First-principles data

Within r²SCAN, monoclinic Sc6C4O (C2/m, monoclinic) is found to have a formation energy of -1.1 eV/atom. Within r2SCAN+rVV10, NiAs-type MgTe (P63/mmc, hexagonal) is found to have a calculated least direct gap of 2.79 eV. Measurements on MgTe (F-43m) find a band gap of 3.5 eV (quoted in the Experimental column of Table 1). Within r2SCAN+rVV10, the (010) surface plane of orthorhombic LaReO4(CO3) (Iba2, orthorhombic) is found to have an ionization energy of 8.3 eV. monoclinic Na3Li4Ag2As3 (Cc, monoclinic) was studied in r2SCAN+rVV10, where its volume equals 17 Å³/atom.